Calculated properties

DFT-r2SCAN predicts that KBrF4 (space group I4/mcm) has a m_e* (∥ ab) of 1.5 m₀ and an electron effective mass along c of 1.5 m₀.

r²SCAN shifted to the HSE06 gap gives KAsP2O8 (space group R-3) an index of refraction at 589 nm for light polarized perpendicular to the c-axis of 1.63 and an index of refraction along c at a wavelength of 589 nm of 1.68.

DFT-r2SCAN gives Ba2PbB6O12 (space group R-3c) a ratio of bulk to shear moduli (K/G) of 2.98, a longitudinal elastic wave velocity (v_l) of 4.12 km/s, a transverse sound velocity of 1.99 km/s, a Debye velocity of 2.23 km/s, a Debye temperature (Θ_D) of 280 K and a minimum lattice thermal conductivity κ_min of 0.80 W m-1 K-1.

DFT-r2SCAN predicts that LaFeAl9 (space group P6_3/mmc) has a heat of formation of -0.26 eV per atom.

r²SCAN+U predicts that Ba4YFe3O12 (space group P-1) has an effective mass of holes at 25° to the ac-plane normal of 0.82 m₀, a hole mass along an axis tilted 8° from [111] of 3.1 m₀ and a hole effective mass at 27 degrees from the crystallographic a direction of 4.0 m₀.

DFT-HSE06 gives Na6MnS4 (space group P6_3mc) a theoretical smallest direct gap of 3.01 eV.

r²SCAN shifted to the HSE06 gap gives KO4H4F (space group Pbca) a threshold energy for direct absorption of 1 per micrometer of 7.10 eV, a theoretical excess of the optical onset over the energy gap of 0.13 eV, a threshold energy for direct absorption of 10 per micrometer of 8.39 eV, an optical absorption coefficient for vertical transitions at a wavelength of 589 nm of 0.00 per μm and an ideal solar cell efficiency for a 0.5 μm thick absorber with direct absorption only of 0.0 %.

r²SCAN+rVV10 shifted to the HSE06 gap gives Rb2U3SnS8 (space group R3m) a theoretical excess of the optical onset over the energy gap of 0.14 eV, a threshold energy for direct absorption of 10 per micrometer of 2.32 eV, an optical absorption coefficient for vertical transitions at a wavelength of 589 nm of 0.00 per μm and an ideal solar cell efficiency for a 0.5 μm thick absorber with direct absorption only of 16.2 %.

DFT-r2SCAN predicts that B2 TaRu has an atomic volume of 15.8 Å³/atom. Experiment gives TaRu (Pm-3m) a volume of 16.19 Å³/atom (diffraction).

DFT-r2SCAN gives MoRh2 (space group Pnma) a mean Bader charge on molybdenum atoms of 0.88 e and a mean Bader charge on rhodium atoms of -0.44 e.

DFT-r2SCAN predicts that Hf3NbC4 (space group Cmmm) has a Nb-site V_zz of 2.14 ×10²¹ V/m², an EFG asymmetry parameter η at the Nb site of 0.89, a Nb quadrupolar coupling constant C_Q (absolute value) of 16.5 MHz and a maximum niobium nuclear quadrupole resonance (NQR) frequency of 2.57 MHz.

r²SCAN+rVV10 gives C13H12BF2N3 (space group P-1) a CBM effective mass of 5.30 m₀.